Simulation summary

| Crystal | Space group | System | Functional | Volume [Å³/atom] | experiment |
|---|---|---|---|---|---|
| rhombohedral CaO8PbPt3 | R3m | +3% uniaxial strain along [11-20] | PET-OMat-S (machine-learned potential) | 14.5 | - |
| rhombohedral Bi4Se3 | R-3m | - | PET-OMat-S (machine-learned potential) | 31.6 | volume = 30.08 Å³/atom (diffraction) |
| hexagonal N3NbTa2 | P-62m | -1.5% biaxial strain in the (0001) plane | GGA-PBE | 10.6 | - |
| tetragonal ordered GaP0.5As0.5 | P-4m2 | - | GGA-PBE | 22.2 | - |
| cubic ordered HgSe0.25Te0.75 | P-43m | - | GGA-PBE | 35.3 | - |
| rhombohedral AlGa2N5Sc2 | R3m | - | MACE-MPA-0 (machine-learned potential) | 10.2 | - |
| rhombohedral CoNi3Si4 | R3 | +1% uniaxial strain along [0001] | r²SCAN | 10.9 | - |
| tetragonal S5TaV | I4mm | - | PET-MAD-S 1.6 (machine-learned potential) | 31.6 | - |
| monoclinic AuCdPdPt | P2/m | -1.5% biaxial strain in the (001) plane | PET-OMat-S (machine-learned potential) | 16.8 | - |
| tetragonal Ba2HfO6Zr | P4/mmm | - | GGA-PBE | 14.9 | - |
| tetragonal AsMn2Na2Sb | P4mm | -2.25% biaxial strain in the (001) plane | GGA-PBEsol | 20.3 | - |
| monoclinic KLaS4Si | P2_1/m | -1.2% biaxial strain in the (001) plane | PET-OMat-S (machine-learned potential) | 26.4 | - |
| rhombohedral ordered In0.4Al0.6As | R3m | - | r2SCAN+D3(BJ) | 24.7 | - |
| A15 IrMo3 | - | +0.75% biaxial strain in the (110) plane | GGA-PBEsol | 15.2 | - |
| orthorhombic GeO3Si | Amm2 | - | MACE-MPA-0 (machine-learned potential) | 12.6 | - |
| orthorhombic TaW6 | Fmmm | -2% biaxial strain in the (010) plane | GFN1-xTB (tight binding) | 16.6 | - |